First-principles data

Task: estimate the BEEF-vdW result for monoclinic Sc2Ni3Sn2 [Cm, no. 8].
Answer: volume 17.3 Å³ per atom

Q: What does GGA-PBEsol give for triclinic Ir2Rh3NiPt [P-1, no. 2]?
A: The volume is 13.5 Å³ per atom.

Task: estimate the SevenNet-l3i5 (machine-learned potential) result for tetragonal ordered Hf0.75Zr0.25O2 [I-42m, no. 121].
Answer: volume 11.4 Å³ per atom

Q: What does BLYP give for monoclinic ordered In2Se0.5S0.5 [C2/m, no. 12]?
A: The volume is 33.7 Å³ per atom.

Q: What does GGA-PBEsol give for tetragonal NaAg4Cl5 [I4/mmm, no. 139]?
A: The volume is 20.4 Å³ per atom.

Task: estimate the GGA-PBEsol result for monoclinic FrSeO2F [P21/m, no. 11].
Answer: volume 23.9 Å³ per atom

Measurements on VC (Fm-3m) find a volume of 9.14 Å³/atom (diffraction).
Q: What does GGA-PBEsol give for VC [P-6m2]?
A: The volume is 9.1 Å³ per atom.

Q: What does GGA-PBEsol give for orthorhombic Ba2CdSb2 [Cmc21, no. 36]?
A: The volume is 36.6 Å³ per atom.